DFT results

Formula & Space group & System & Functional & Remark & Result & measured \\
\hline
CuPN2 & I-42d & - & vdW-DF2 & - & volume 10.3 Å³ per atom & - \\
Y2CoCrO6 & R-3 & - & r²SCAN & - & largest spin moment on one atom 2.908 μB & - \\
Ti8AgPdZn2 & I4/mmm & uniaxially strained by +0.5% along [001] & HSE06 & - & density of states within about 0.4 eV of the Fermi level 0.432 states/eV per atom & - \\
C3H5NS2 & P-1 & - & HSE06+D3 & - & volume 11.5 Å³ per atom & volume 11.34 Å³/atom (120 K, diffraction) \\
Ta2SnTe6 & C2/m & - & rVV10 & - & volume 30.2 Å³ per atom & - \\
CuFeBr2I2 & P1 & -1% biaxial strain parallel to (010) & PBEsol+SOC & - & magnetic moment 0.00 μB per atom & - \\
zircon-type scandium vanadate & - & uniaxially strained by -1.2% along [001] & PBEsol & - & median energy of the optical transitions 6.360 eV; energy relative to the unstrained cell 1.399 meV/atom; uniaxial stress, positive in tension -3.071 GPa & - \\
Ag2MnSnS4 & I-4 & - & HSE06 & - & formation energy -0.57 eV per atom & - \\
C4H4Cl2 & P-1 & - & evGW@r²SCAN & - & computed smallest direct gap 6.350 eV & - \\
alpha-cobalt & P6_3/mmc & uniaxially strained by -0.8% along [1-100] & MACE-MPA-0 (machine-learned potential) & - & volume 10.8 Å³ per atom & unstrained Co (P63/mmc): volume 11.07 Å³/atom (diffraction) \\
B3N2P & Fmm2 & at 3 GPa & rev-vdW-DF2 & - & computed band gap 0.00 eV & - \\
C18H10Cl2O2S2 & P-1 & under an applied pressure of 2 GPa & LDA & doubtful & hole mass (harmonic mean over directions) 3.799 m_e & - \\
Ag5Cu3 & I4mm & - & SCAN+rVV10 & - & density of states within about 0.2 eV of the Fermi level 0.243 states/eV per atom & - \\
GeP & R-3m & on the lattice of SiP & r²SCAN+rVV10 & - & computed band gap 0.00 eV & unstrained GeP (C2/m): band gap 0.9 eV \\
MgSc2Rh & P4/mmm & - & PBEsol & - & volume 19.5 Å³ per atom & - \\
Cd3Zn3S2Se4 & P3m1 & - & r²SCAN & - & volume 24.6 Å³ per atom & - \\
Sc3Au2Zn2Ge2 & Cm & - & r²SCAN+SOC & - & density of states within about 0.2 eV of the Fermi level 0.495 states/eV per atom & - \\
double perovskite barium ferromolybdate & - & - & rSCAN & - & computed band gap 0.00 eV & - \\
FrK2Ag3Sb2 & R-3m & lattice fixed to that of FrRb2Ag3Sb2 & PET-MAD-S 1.6 (machine-learned potential) & - & shear modulus (Hill average) 8.51 GPa; Young's modulus (Hill average) 21.52 GPa; elastic constant C11 24.59 GPa; elastic constant C12 9.28 GPa; elastic constant C13 10.90 GPa; elastic constant C33 26.24 GPa & - \\
kesterite-type copper zinc tin sulfide & - & uniaxially strained by -2.4% along [110] & r²SCAN & - & energy relative to the unstrained cell 3.356 meV/atom; uniaxial stress, positive in tension -2.190 GPa & - \\
C14H10B2Cl4O4 & P-1 & - & r²SCAN+D3(BJ) & - & volume 11.9 Å³ per atom & - \\
Ca3SeTe2 & P-3m1 & - & rSCAN & - & hole mass (harmonic mean over directions) 0.383 m_e & - \\
CaSr4O5 & C2/m & - & PBEsol & doubtful & electron effective mass 0.51 electron masses & - \\
CdPb4Te2Se3 & Cm & - & r²SCAN & - & formation energy -0.57 eV per atom & - \\
BaMn2Ge2 & I4/mmm & - & r²SCAN & - & magnetic moment 1.16 μB per atom & - \\
ordered PbMg0.5Cd0.5SnSe3 & C2 & -1% biaxial strain parallel to (010) & HSE06 & - & computed band gap 0.54 eV & - \\
Hf5AlRh4 & P4/mmm & under an applied pressure of 6 GPa & LDA (VWN) & - & density of states within about 0.2 eV of the Fermi level 0.786 states/eV per atom & - \\
AgBiTe & C2/c & - & LDA & doubtful: it relaxed to a cell whose proportions differ from the given one's by over 8% & computed band gap 0.00 eV & - \\
CdAuF5 & P-1 & - & evGW0@r²SCAN & - & computed smallest direct gap 6.898 eV & - \\
CuAgGeS3 & Cm & - & SevenNet-l3i5 (machine-learned potential) & - & shear modulus (Hill average) 18.49 GPa; Young's modulus (Hill average) 50.46 GPa; Poisson's ratio (Hill average) 0.364; longitudinal speed of sound in a polycrystal 4.372 km/s; transverse speed of sound in a polycrystal 2.019 km/s; elastic Debye temperature 246.4 K & - \\
scandium niobate (ScNbO4) & P-4m2 & - & PET-OMat-S (machine-learned potential) & - & volume 11.0 Å³ per atom & - \\
MgMn4SeTe4 & R3m & - & GW (G₀W₀@r²SCAN) & - & computed band gap 1.56 eV & - \\